First-principles data

compound	symmetry	case	method	remark	result	measured
W2MoReS8	Cm	+1% biaxial strain in the (100) plane	PBE+D3(BJ)	-	a-axis length 24.67 Å; cell parameter along the b axis 3.176 Å; c 5.508 Å; density ρ 7.156 g cm⁻³; mean distance to the closest neighbouring atom 2.400 Å; min. Mo–1NN distance 2.408 Å	-
Ge3Si2	R3m	+3% biaxial strain in the (100) plane	DFT (PBEsol)	-	calculated band gap 0.00 eV	Si0.4Ge0.6 (alloy, amorphous): optical gap = 1.53 eV (film, hydrogenated (about 10 at.% H), E04 gap (absorption 10^4 cm-1), photothermal deflection spectroscopy)
Pb2WO5	C2/m	-	DFT (r2SCAN)	-	conduction-band effective mass 1.01 m₀	-
ScAlN2	R-3m	at 12 GPa	DFT (PBEsol)	-	conduction-band effective mass 0.33 m₀	-
orthorhombic platinum silicide	Pnma	-	revPBE	-	electronic density of states near the Fermi level (within about 0.2 eV) 0.225 states/eV per atom	-
Heusler FeCo2Si	-	-	DFT (PBE)	-	mean Fermi velocity ⟨v_F⟩ 3.064 10⁵ m/s; highest spin moment of any atom 2.772 μ_B	ordered moment = 2.6 μB (L2_1 full Heusler, for Fe, 300 K, XMCD at L2)
WMoN2	C2/m	-	DFT (PBE)	-	electronic density of states near the Fermi level (within about 0.4 eV) 0.442 states/eV per atom	-
ZrSSe	Cm	-	DFT (PBE)	doubtful: it includes the strain energy of another functional's geometry	E_form -1.45 eV atom⁻¹	-